DFT results

Ru-Co-Ag compound RuCo6Ag3 (space group P3m1, No. 156), +2.4% uniaxial deformation along [1-100] | GGA-PBEsol | lattice constant a: 2.671 Å | lattice constant c: 21.07 Å | density: 10.09 g/cm³ | mean distance to the nearest neighbour: 2.471 Å | shortest distance from Co to its first shell of neighbours: 2.365 Å | longest distance from Co to its first shell of neighbours: 2.742 Å
ordered NaBr0.5I0.5 (space group Imma, No. 74) | GGA-PBEsol | lattice constant a: 8.724 Å | lattice constant b: 12.35 Å | lattice constant c: 8.726 Å | density: 3.573 g/cm³ | mean distance to the nearest neighbour: 3.046 Å | shortest distance from Na to another atom: 3.002 Å
C10H8Cl2F2N2Pt (space group P-1, No. 2), 1 GPa | r2SCAN+D3(BJ) | lattice constant a: 6.542 Å | lattice constant b: 6.935 Å | lattice constant c: 7.363 Å | density: 2.825 g/cm³ | mean distance to the nearest neighbour: 1.277 Å | shortest distance from Pt to its first shell of neighbours: 2.006 Å; vs expt.: C10H8Cl2F2N2Pt (P-1): a = 6.956, b = 7.019, c = 7.63 Å (150 K, diffraction structure determination, on the paper's own axes)
Sr4GaSi3 (space group Pmm2), +0.5% uniaxial strain along [001] | r²SCAN | lattice constant a: 4.144 Å | lattice constant b: 4.785 Å | lattice constant c: 11.57 Å | density: 3.652 g/cm³ | mean distance to the nearest neighbour: 2.907 Å | shortest distance from Ga to its first shell of neighbours: 2.550 Å
Ga2MgSSe3 (space group P1, No. 1), -1% uniaxial deformation along [001] | HSE06 | lattice constant a: 5.702 Å | lattice constant b: 5.750 Å | lattice constant c: 6.598 Å | density: 4.147 g/cm³ | mean distance to the nearest neighbour: 2.368 Å | longest distance from Ga to its first shell of neighbours: 2.419 Å
cesium lithium tantalum oxide (CsLi3Ta4O12) (space group Im-3, No. 204) | r²SCAN | lattice constant a: 7.739 Å | density: 7.662 g/cm³ | mean distance to the nearest neighbour: 2.076 Å
MnFeAl (space group I4mm) | GGA-PBEsol | lattice constant a: 2.654 Å | lattice constant c: 9.490 Å | density: 6.844 g/cm³ | mean distance to the nearest neighbour: 2.391 Å
Fe-Pd-Ni compound FePd2Ni (space group P2/m, No. 10) | GGA-PBEsol | lattice constant a: 4.504 Å | lattice constant b: 2.676 Å | lattice constant c: 4.618 Å | density: 10.41 g/cm³ | mean distance to the nearest neighbour: 2.608 Å | β of the conventional cell: 110.2 °